Compound; Symmetry; Theory; Remark; Result; experiment
Mn9Ga8S20; P3m1; DFT (r2SCAN); the magnetic order is undecided; "site magnetic moment (max.) 4.30 Bohr magnetons; saturation magnetisation μ_0M_s 0.07 T; energy of the lowest non-ferromagnetic order relative to the ferromagnetic state -71 meV per magnetic atom"; -
tetragonal Ti₃₃Ge₂Si₁₃; I422; DFT (r2SCAN); the magnetic order is undecided; "site magnetic moment (max.) 0.15 Bohr magnetons; saturation magnetisation μ_0M_s 0.00 T; absolute DOS spin polarization at EF 0.00 %; energy of the lowest non-ferromagnetic order relative to the ferromagnetic state 0.0 meV per magnetic atom"; -
tetragonal Lu₂IrO₆; P4₂/mnm; DFT (r2SCAN); -; "site magnetic moment (max.) 1.12 Bohr magnetons; saturation magnetisation μ_0M_s 0.00 T; energy of the lowest non-ferromagnetic order relative to the ferromagnetic state -63 meV per magnetic atom"; -
orthorhombic CoAl₂O₄; Pnma; r2SCAN+U+rVV10; -; "site magnetic moment (max.) 2.60 Bohr magnetons; saturation magnetisation μ_0M_s 0.00 T; energy of the lowest non-ferromagnetic order relative to the ferromagnetic state -7 meV per magnetic atom"; CoAl2O4 (spinel, Fd-3m): ordered moment 1.9 μB (for Co, 3 K, neutron powder diffraction)
cubic SrCr₃O₄; Pm3̄n; DFT (r2SCAN); -; "site magnetic moment (max.) 3.05 Bohr magnetons; saturation magnetisation μ_0M_s 1.41 T"; -
Ni13Ir8Al2B6; Fm-3m; DFT (r2SCAN); the magnetic order is undecided; "site magnetic moment (max.) 1.06 Bohr magnetons; saturation magnetisation μ_0M_s 0.00 T; absolute DOS spin polarization at EF 0.00 %; energy of the lowest non-ferromagnetic order relative to the ferromagnetic state -2 meV per magnetic atom"; -
CsCl-type LaCd; Pm3̄m; DFT (r2SCAN); -; "site magnetic moment (max.) 0.21 Bohr magnetons; saturation magnetisation μ_0M_s 0.09 T; absolute DOS spin polarization at EF 33 %; energy of the lowest non-ferromagnetic order relative to the ferromagnetic state 14 meV per magnetic atom"; -
orthorhombic Mn₈CoNiPt₆; Cmcm; DFT (r2SCAN); -; "site magnetic moment (max.) 3.98 Bohr magnetons; saturation magnetisation μ_0M_s 0.00 T; absolute DOS spin polarization at EF 0.00 %; energy of the lowest non-ferromagnetic order relative to the ferromagnetic state -47 meV per magnetic atom"; -
monoclinic Co₈Ge; C2/m; DFT (r2SCAN); -; "site magnetic moment (max.) 1.96 Bohr magnetons; saturation magnetisation μ_0M_s 1.63 T; absolute DOS spin polarization at EF 57 %; energy of the lowest non-ferromagnetic order relative to the ferromagnetic state 15 meV per magnetic atom"; -
monoclinic AlTiO₃; C2; r2SCAN+U; the magnetic order is undecided; "site magnetic moment (max.) 0.70 Bohr magnetons; saturation magnetisation μ_0M_s 0.22 T; energy of the lowest non-ferromagnetic order relative to the ferromagnetic state 0.0 meV per magnetic atom"; -
GdAg8Cd2AuGe4Te8Se8; C2; r2SCAN+rVV10; the magnetic order is undecided; "site magnetic moment (max.) 6.98 Bohr magnetons; saturation magnetisation μ_0M_s 0.09 T; energy of the lowest non-ferromagnetic order relative to the ferromagnetic state -2 meV per magnetic atom"; -
monoclinic FeGaO₃; C2/m; hybrid DFT (HSE06); -; "site magnetic moment (max.) 4.02 Bohr magnetons; saturation magnetisation μ_0M_s 0.00 T; energy of the lowest non-ferromagnetic order relative to the ferromagnetic state -21 meV per magnetic atom"; "FeGaO3 (Pc2_1n, Pna21): ordered moment 3.9 μB (for Fe, Fe1 site); FeGaO3 (orthorhombic Pc2_1n, Pna21): saturation moment per atom 0.09 μB (ceramic, 5 K, vibrating sample magnetometry)"
orthorhombic Mn₃Pd₂; Cmcm; r2SCAN+rVV10; -; "site magnetic moment (max.) 4.04 Bohr magnetons; saturation magnetisation μ_0M_s 0.00 T; absolute DOS spin polarization at EF 0.00 %; energy of the lowest non-ferromagnetic order relative to the ferromagnetic state -196 meV per magnetic atom"; -
hexagonal YNi₂; P6/mmm; DFT (r2SCAN); -; "site magnetic moment (max.) 0.40 Bohr magnetons; saturation magnetisation μ_0M_s 0.00 T; absolute DOS spin polarization at EF 0.00 %; energy of the lowest non-ferromagnetic order relative to the ferromagnetic state -4 meV per magnetic atom"; -
Ba23Sr6CuO30; P1; PBE0; the magnetic order is undecided; "site magnetic moment (max.) 0.67 Bohr magnetons; saturation magnetisation μ_0M_s 0.01 T"; -
triclinic CuMn₇Si₁₆O₄₀; P1; r2SCAN+U; -; "site magnetic moment (max.) 4.18 Bohr magnetons; saturation magnetisation μ_0M_s 0.07 T; energy of the lowest non-ferromagnetic order relative to the ferromagnetic state -5 meV per magnetic atom"; -
orthorhombic GaIr₂O₆; Cmmm; DFT (r2SCAN); -; "site magnetic moment (max.) 0.59 Bohr magnetons; saturation magnetisation μ_0M_s 0.00 T; absolute DOS spin polarization at EF 0.00 %; energy of the lowest non-ferromagnetic order relative to the ferromagnetic state -38 meV per magnetic atom"; -
tetragonal SrZr₂RuSb; P4/nmm; DFT (r2SCAN); -; "site magnetic moment (max.) 0.21 Bohr magnetons; saturation magnetisation μ_0M_s 0.00 T; absolute DOS spin polarization at EF 0.00 %; energy of the lowest non-ferromagnetic order relative to the ferromagnetic state -11 meV per magnetic atom"; -
monoclinic Zr₇VNi₈As₈; Pm; DFT (r2SCAN); -; "site magnetic moment (max.) 1.99 Bohr magnetons; saturation magnetisation μ_0M_s 0.00 T; absolute DOS spin polarization at EF 0.00 %; energy of the lowest non-ferromagnetic order relative to the ferromagnetic state -30 meV per magnetic atom"; -
MgVO2; I41/amd; r2SCAN+U; -; "site magnetic moment (max.) 2.19 Bohr magnetons; saturation magnetisation μ_0M_s 0.00 T; energy of the lowest non-ferromagnetic order relative to the ferromagnetic state -227.5 meV per magnetic atom"; -
orthorhombic Mg₂Cr₃N₅; Cmc2₁; DFT (r2SCAN); -; "site magnetic moment (max.) 2.07 Bohr magnetons; saturation magnetisation μ_0M_s 0.71 T; absolute DOS spin polarization at EF 100 %; energy of the lowest non-ferromagnetic order relative to the ferromagnetic state 52 meV per magnetic atom"; -
Al4Cr3Te10; R3m; r2SCAN+rVV10; the magnetic order is undecided; "site magnetic moment (max.) 3.41 Bohr magnetons; saturation magnetisation μ_0M_s 0.24 T; absolute DOS spin polarization at EF 100 %; energy of the lowest non-ferromagnetic order relative to the ferromagnetic state 0.0 meV per magnetic atom"; -
orthorhombic NiSeO₄; Cmcm; r2SCAN+U+rVV10; -; "site magnetic moment (max.) 1.71 Bohr magnetons; saturation magnetisation μ_0M_s 0.00 T; energy of the lowest non-ferromagnetic order relative to the ferromagnetic state -13 meV per magnetic atom"; -
tetragonal CaPaSb₂; P4/mmm; DFT (r2SCAN); -; "site magnetic moment (max.) 0.90 Bohr magnetons; saturation magnetisation μ_0M_s 0.00 T; absolute DOS spin polarization at EF 0.00 %; energy of the lowest non-ferromagnetic order relative to the ferromagnetic state -14 meV per magnetic atom"; -
HfZrTiN3; P3112; DFT (r2SCAN); the magnetic order is undecided; "site magnetic moment (max.) 0.34 Bohr magnetons; saturation magnetisation μ_0M_s 0.00 T; absolute DOS spin polarization at EF 0.00 %; energy of the lowest non-ferromagnetic order relative to the ferromagnetic state -3 meV per magnetic atom"; -
hexagonal YPaAs₂; P6₃/mmc; DFT (r2SCAN); -; "site magnetic moment (max.) 0.68 Bohr magnetons; saturation magnetisation μ_0M_s 0.00 T; absolute DOS spin polarization at EF 0.00 %; energy of the lowest non-ferromagnetic order relative to the ferromagnetic state -11 meV per magnetic atom"; -
monoclinic MnTa₃₅N₁₈; Cm; DFT (r2SCAN); the magnetic order is undecided; "site magnetic moment (max.) 3.42 Bohr magnetons; saturation magnetisation μ_0M_s 0.06 T; absolute DOS spin polarization at EF 9 %; energy of the lowest non-ferromagnetic order relative to the ferromagnetic state 4 meV per magnetic atom"; -
monoclinic HgMnTe₃O₁₂; P2; r2SCAN+U; the magnetic order is undecided; "site magnetic moment (max.) 2.58 Bohr magnetons; saturation magnetisation μ_0M_s 0.15 T; energy of the lowest non-ferromagnetic order relative to the ferromagnetic state 0.0 meV per magnetic atom"; -
orthorhombic Y₇NiPd₂; Cmc2₁; DFT (r2SCAN); -; "site magnetic moment (max.) 0.19 Bohr magnetons; saturation magnetisation μ_0M_s 0.10 T; absolute DOS spin polarization at EF 22 %"; -
triclinic SrLa₃Hf₂Ru₂O₁₂; P1; DFT (r2SCAN); the magnetic order is undecided; "site magnetic moment (max.) 0.50 Bohr magnetons; saturation magnetisation μ_0M_s 0.04 T; energy of the lowest non-ferromagnetic order relative to the ferromagnetic state 1 meV per magnetic atom"; -
YSc2Ru5Si; R-3m; DFT (r2SCAN); the magnetic order is undecided; "site magnetic moment (max.) 0.73 Bohr magnetons; saturation magnetisation μ_0M_s 0.00 T; absolute DOS spin polarization at EF 0.00 %; energy of the lowest non-ferromagnetic order relative to the ferromagnetic state -1 meV per magnetic atom"; -
Ni3In2Ge; P6/mmm; DFT (r2SCAN); the magnetic order is undecided; "site magnetic moment (max.) 0.17 Bohr magnetons; saturation magnetisation μ_0M_s 0.06 T; absolute DOS spin polarization at EF 15 %; energy of the lowest non-ferromagnetic order relative to the ferromagnetic state 2 meV per magnetic atom"; -